Calculated properties

Task: estimate the hybrid DFT (HSE06) result for Sc4In2Al2ON7 in Cm, monoclinic (middle dopant–dopant configuration).
Answer: computed max. energy gap near E_F 1.918 eV and computed HOMO-LUMO gap 0.000 eV

Task: estimate the WC result for a neutral selenium vacancy defect in a sheet of HfSeHBr (36-atom supercell).
Answer: computed max. energy gap near E_F 0.953 eV and computed HOMO-LUMO gap 0.953 eV

Q: What does DFT (r2SCAN) give for NiTa2O6 in P42/mnm?
A: The computed max. energy gap near E_F is 2.406 eV and the computed HOMO-LUMO gap is 2.406 eV.

Task: estimate the r²SCAN+rVV10 result for CsCdZn3As3 in Pmm2, orthorhombic.
Answer: computed max. energy gap near E_F 0.268 eV and computed HOMO-LUMO gap 0.268 eV

Task: estimate the hybrid DFT (HSE06) result for cobalt-site iridium in Sr3CoC3N3 in P6_3/m, hexagonal (substituted fraction x = 1/4).
Answer: computed max. energy gap near E_F 1.695 eV and computed HOMO-LUMO gap 1.695 eV

Task: estimate the HSE12s result for Sn substituting for Pb in Na2PbI4 in Cmmm (1 in 4).
Answer: computed max. energy gap near E_F 3.097 eV and computed HOMO-LUMO gap 3.097 eV

Task: estimate the r²SCAN0 result for a neutral selenium-on-gold antisite defect in K3AuSe2 in R-3c, rhombohedral (24-atom supercell) (remark: doubtful: the run may have ended in a false, metastable or unconverged electronic or spin state).
Answer: computed max. energy gap near E_F 3.073 eV, computed HOMO-LUMO gap 0.000 eV and highest spin magnetic moment among all atomic sites 0.298 μB

Task: estimate the r²SCAN+SOC result for zinc-site indium in Mg5ZnO6 in R32, rhombohedral (substituted fraction x = 1/4).
Answer: computed max. energy gap near E_F 3.042 eV and computed HOMO-LUMO gap 0.000 eV

Q: What does DD-RSH-CAM give for neutral interstitial gallium in BaGaAlS4 in P4/nbm, tetragonal (28-atom supercell)?
A: The computed max. energy gap near E_F is 2.816 eV, the computed HOMO-LUMO gap is 1.119 eV, the M_tot per cell is 1 μB and the highest spin magnetic moment among all atomic sites is 0.434 μB.

Task: estimate the hybrid DFT (HSE06) result for germanium-site gallium (site 3 of 5) in SnGe5S3Te3 in P1, triclinic (substituted fraction x = 1/10).
Answer: computed max. energy gap near E_F 0.318 eV and computed HOMO-LUMO gap 0.000 eV

Task: estimate the AM05 result for Sn2Ge3SiN8 in R3m, rhombohedral.
Answer: computed max. energy gap near E_F 1.601 eV and computed HOMO-LUMO gap 1.601 eV

Q: What does r²SCAN+D3(BJ)-ATM give for Chevrel-phase Mo3Se4?
A: The computed max. energy gap near E_F is 1.071 eV and the computed HOMO-LUMO gap is 0.022 eV.
Experiment gives it a band gap of 0 eV (Chevrel phase, a metal, no gap).

Q: What does hybrid DFT (HSE06) give for BeCdZn2S4 in R3m, rhombohedral?
A: The computed max. energy gap near E_F is 2.886 eV and the computed HOMO-LUMO gap is 2.886 eV.

Q: What does hybrid DFT (HSE06) give for zirconium-site tantalum in Mg2ZrTiN4 in P2/m, monoclinic (substituted fraction x = 1/4)?
A: The computed max. energy gap near E_F is 1.397 eV and the computed HOMO-LUMO gap is 0.000 eV.

Q: What does DFT (r2SCAN) give for Cu2MnGeSe4 in Pmn21?
A: The computed max. energy gap near E_F is 0.327 eV and the computed HOMO-LUMO gap is 0.327 eV.
When it is measured, the band gap is 1.48 eV.

Task: estimate the DFT (r2SCAN) result for a neutral oxygen vacancy defect (site 4 of 4) in zinc metastannate (ZnSnO3) in Pnc2, orthorhombic (40-atom supercell).
Answer: computed max. energy gap near E_F 1.724 eV and computed HOMO-LUMO gap 1.724 eV
Measurements on ZnSnO3 (phase not stated) find a band gap of 3.5 eV (1e+20 carriers per cm³).

Task: estimate the hybrid DFT (HSE06) result for a neutral lithium vacancy defect in LiGaMn2O6 in R3, rhombohedral (40-atom supercell).
Answer: computed max. energy gap near E_F 1.630 eV, computed HOMO-LUMO gap 0.000 eV, M_tot per cell 23 μB and highest spin magnetic moment among all atomic sites 3.014 μB

Task: estimate the DFT (r2SCAN) result for oxygen-site germanium in delafossite silver gallium oxide in R-3m, rhombohedral (substituted fraction x = 1/14).
Answer: computed max. energy gap near E_F 0.638 eV and computed HOMO-LUMO gap 0.000 eV
In the lab, undoped AgGaO2 (α, delafossite, R-3m) shows a band gap of 2.38 eV.

Task: estimate the hybrid DFT (HSE06) result for Ra2PbTeO6 in Fm-3m.
Answer: computed max. energy gap near E_F 2.728 eV and computed HOMO-LUMO gap 2.728 eV

Q: What does rev-vdW-DF2 give for Cl substituting for S (site 6 of 8) in MoReS4 in Pm (1 in 16)?
A: The computed max. energy gap near E_F is 0.406 eV and the computed HOMO-LUMO gap is 0.000 eV.

Task: estimate the hybrid DFT (HSE06) result for a neutral aluminum vacancy defect (site 3 of 6) in GaAl3As4 in R3m, rhombohedral (48-atom supercell).
Answer: computed max. energy gap near E_F 1.071 eV and computed HOMO-LUMO gap 0.000 eV
In the lab, undoped Ga0.25Al0.75As (alloy, F-43m) shows a band gap of 2.0 eV (300 K, indirect, Schottky barrier photoresponse).

Q: What does r²SCAN+D3(BJ)-ATM give for sulfur-site selenium in Bi2SO6 in C2/c, monoclinic (substituted fraction x = 1/4)?
A: The computed max. energy gap near E_F is 3.155 eV and the computed HOMO-LUMO gap is 3.155 eV.

Q: What does DFT (r2SCAN) give for Cu2ZnGeS3Te in Cm, monoclinic?
A: The computed max. energy gap near E_F is 0.436 eV and the computed HOMO-LUMO gap is 0.436 eV.

Q: What does hybrid DFT (HSE06) give for a neutral cadmium-on-lithium antisite defect in LiCdPSe4 in I-4, tetragonal (35-atom supercell)?
A: The computed max. energy gap near E_F is 2.560 eV and the computed HOMO-LUMO gap is 0.000 eV.

Task: estimate the hybrid DFT (HSE06) result for carbon-site aluminum in K2MgC2O6 in R-3m, rhombohedral (substituted fraction x = 1/8).
Answer: computed max. energy gap near E_F 5.168 eV, computed HOMO-LUMO gap 0.605 eV and highest spin magnetic moment among all atomic sites 0.262 μB

Q: What does hybrid DFT (HSE06) give for YSc6N7 in Immm?
A: The computed max. energy gap near E_F is 0.926 eV and the computed HOMO-LUMO gap is 0.926 eV.

Task: estimate the mBJ result for Cd2OS in I-42d, tetragonal.
Answer: computed max. energy gap near E_F 1.849 eV and computed HOMO-LUMO gap 1.849 eV

Task: estimate the hybrid DFT (HSE06) result for a neutral tellurium vacancy defect (site 2 of 2) in CdZnSeTe in I2_12_12_1, orthorhombic (32-atom supercell).
Answer: computed max. energy gap near E_F 1.686 eV and computed HOMO-LUMO gap 1.686 eV

Task: estimate the DD-RSH-CAM result for scheelite-type scandium vanadate.
Answer: computed max. energy gap near E_F 5.078 eV and computed HOMO-LUMO gap 5.078 eV
As measured, ScVO4 (I41/amd) has an optical gap of 3.49 eV (77 K, lowest band of the luminescence excitation spectrum).

Q: What does DFT-PBEsol give for a neutral Te vacancy in CsRbTe in F-43m (24-atom cell)?
A: The computed max. energy gap near E_F is 1.341 eV and the computed HOMO-LUMO gap is 0.407 eV.

Q: What does vdW-DF-cx give for La2SnO5 in Pbam, orthorhombic?
A: The computed max. energy gap near E_F is 2.158 eV and the computed HOMO-LUMO gap is 2.158 eV.

Task: estimate the hybrid DFT (HSE06) result for Ag2HgGeSe2Te2 in C2, monoclinic.
Answer: computed max. energy gap near E_F 0.445 eV and computed HOMO-LUMO gap 0.445 eV